Computed values

4H-ZnS by HSE06 -> computed largest spacing between adjacent energy levels near the Fermi level 3.530 eV, computed energy gap between occupied and unoccupied states 3.530 eV; vs experiment: band gap = 3.85 eV (4H)
Nb2CSn MAX phase (P63/mmc), B substituting for C, 1 in 8 by r²SCAN -> electronic density of states near the Fermi level (within about 0.4 eV) 0.466 states/eV per atom
zinc-blende GaP (110) surface, d_slab = 5.8 Å by PBEsol+D3(BJ) -> ionisation energy 5.36 eV; vs experiment: ionisation energy = 6.01 eV ((110) face)
PtK₂Cl₄ (P4/mmm, tetragonal), neutral potassium vacancy (V_K), calculated in a cell of 28 atoms by r²SCAN -> total magnetic moment per cell 1 μ_B, highest spin moment of any atom 0.130 μ_B
Al₃Ga₂InN₆ (Cm, monoclinic), neutral aluminum vacancy (V_Al) (site 1 of 3), 36-atom supercell, elemental reference states by PBE -> formation energy 9.03 eV
YAlO3 (R-3) by PBEsol -> elastic stiffness c33 276.2 GPa, elastic stiffness c44 78.17 GPa, Hill-averaged Poisson ratio 0.327, longitudinal sound speed in the polycrystalline material 7.487 km s⁻¹, shear sound speed (polycrystalline) 3.800 km s⁻¹, θ_D^el 566.9 K; vs experiment: YAlO3 (perovskite structure, Pnma): longitudinal speed of sound = 8.12 km/s (polycrystal), transverse speed of sound = 4.57 km/s (polycrystal)
Al₄As₃P (P4̄3m, cubic), arsenic-site tin (Sn_As), with 16.7% tin by PBEsol -> a-axis lattice constant 5.688 Å, average distance from the dopant site to its 4 nearest neighbors 2.581 Å, relative variation of the volume per atom 3.531 %
ScLaSi (100) surface (I4/mmm, tetragonal), d_slab = 6.5 Å by WC (remark: doubtful: it includes the strain energy of another functional's geometry) -> surface energy per unit area 1.38 J m⁻²